Computed values

rutile-type tantalum(IV) oxide, at 6 GPa
functional: PBEsol
unit-cell parameter a: 4.923 Å
c-axis lattice parameter: 2.832 Å
density ρ: 10.31 g/cm³
avg. NN distance r_NN: 1.992 Å
shortest Ta–neighbor distance in the first coordination shell: 1.992 Å
d_max from Ta to its first coordination shell: 2.055 Å
lab value: TaO2 (tetragonal, P42/mnm) at ambient pressure: a = 4.709, c = 3.065 Å, density 10 g/cm³ (298 K)

ScGeSe2I in I-4m2, -0.8% biaxial strain in the (001) plane
functional: PBEsol
unit-cell parameter a: 4.181 Å
c-axis lattice parameter: 16.62 Å
density ρ: 4.600 g/cm³
avg. NN distance r_NN: 2.660 Å
shortest Se–neighbor distance in the first coordination shell: 2.548 Å
d_max from Se to its first coordination shell: 2.699 Å

scheelite calcium wolframate, -3% biaxial strain in the (001) plane
functional: PBE
unit-cell parameter a: 5.137 Å
c-axis lattice parameter: 11.78 Å
density ρ: 6.150 g/cm³
avg. NN distance r_NN: 1.895 Å
shortest O–neighbor distance in the first coordination shell: 1.794 Å
d_max from O to its first coordination shell: 1.794 Å
lab value: unstrained CaWO4 (scheelite, I41/a): a = 5.243, c = 11.376 Å (single crystal, single-crystal X-ray diffraction), density 6.1 g/cm³ (synthetic)

TiCoSi in Pnma, -3% uniaxial strain along [010]
functional: PBE
unit-cell parameter a: 6.173 Å
b lattice parameter: 3.601 Å
c-axis lattice parameter: 6.987 Å
density ρ: 5.769 g/cm³
avg. NN distance r_NN: 2.378 Å
shortest Si–neighbor distance in the first coordination shell: 2.269 Å
lab value: TiCoSi (Pnma): a = 6.1 Å (powder, Guinier X-ray diffraction, on the paper's own axes)

MgV2Nb2O9 in Cmc21
functional: PBE+U
unit-cell parameter a: 23.26 Å
b lattice parameter: 5.086 Å
c-axis lattice parameter: 5.338 Å

VMn3O8 in R-3m, +2.25% uniaxial strain along [11-20]
functional: PBE+D3(BJ)
unit-cell parameter a: 5.788 Å
c-axis lattice parameter: 13.52 Å
density ρ: 4.306 g/cm³
avg. NN distance r_NN: 1.914 Å
shortest V–neighbor distance in the first coordination shell: 1.916 Å
d_max from V to its first coordination shell: 1.943 Å

MnTaN2 in P-6m2
functional: PBE
remark: not the ground state
unit-cell parameter a: 2.912 Å
c-axis lattice parameter: 5.442 Å
density ρ: 10.96 g/cm³
avg. NN distance r_NN: 2.157 Å

Hf2Co12P7 in P-6, spins alternating (0001) planes
functional: PBEsol
unit-cell parameter a: 8.799 Å
c-axis lattice parameter: 3.483 Å
density ρ: 9.109 g/cm³
avg. NN distance r_NN: 2.210 Å